PET-OMat-S (machine-learned potential) run on orthorhombic CoZnSiO4 (Imma, #74) finished: mean atomic volume = 10.1 Å^3/atom
optB88-vdW run on 3R-WS2 (R3m, #160), ε_biax = -1% in the (10-10) plane finished: mean atomic volume = 18.0 Å^3/atom [experimental value: unstrained WS2 (R3m): volume = 17.74 Å³/atom (diffraction)]
DFT (PBEsol) run on cubic Ba2HgTeO6 (Fm-3m, #225) finished: mean atomic volume = 15.1 Å^3/atom
DFT (PBEsol) run on orthorhombic Ta6NbC7 (Immm, #71), ε_biax = -1% in the (001) plane finished: mean atomic volume = 10.8 Å^3/atom
GFN1-xTB (tight binding) run on rhombohedral Si5Ge3Sn2 (R3m, #160) finished: mean atomic volume = 24.7 Å^3/atom
r2SCAN meta-GGA run on ferroelectric CsH2PO4, ε_biax = -0.8% in the (001) plane finished: mean atomic volume = 14.5 Å^3/atom [experimental value: unstrained CsH2PO4 (P21): volume = 14.64 Å³/atom (diffraction)]
DFT (PBE) run on cubic perovskite KZnF3 finished: mean atomic volume = 14.1 Å^3/atom [experimental value: volume = 13.29 Å³/atom (diffraction)]
PET-OMat-S (machine-learned potential) run on monoclinic Pb2SiGe3 (Cm, #8) finished: mean atomic volume = 28.9 Å^3/atom
SevenNet-0 (machine-learned potential) run on monoclinic RuNiGe2 (P2_1, #4) finished: mean atomic volume = 14.0 Å^3/atom
DFT (PBE) run on tetragonal AlPO4 (I-4, #82) finished: mean atomic volume = 16.0 Å^3/atom [experimental value: volume = 12.94 Å³/atom (diffraction)]
DFT (PBEsol) run on B8 BeSe finished: mean atomic volume = 14.5 Å^3/atom
DFT (PBEsol) run on cubic VO, ε_biax = -1.5% in the (110) plane finished: mean atomic volume = 9.1 Å^3/atom [experimental value: unstrained VO (Fm-3m): volume = 8.57 Å³/atom (diffraction)]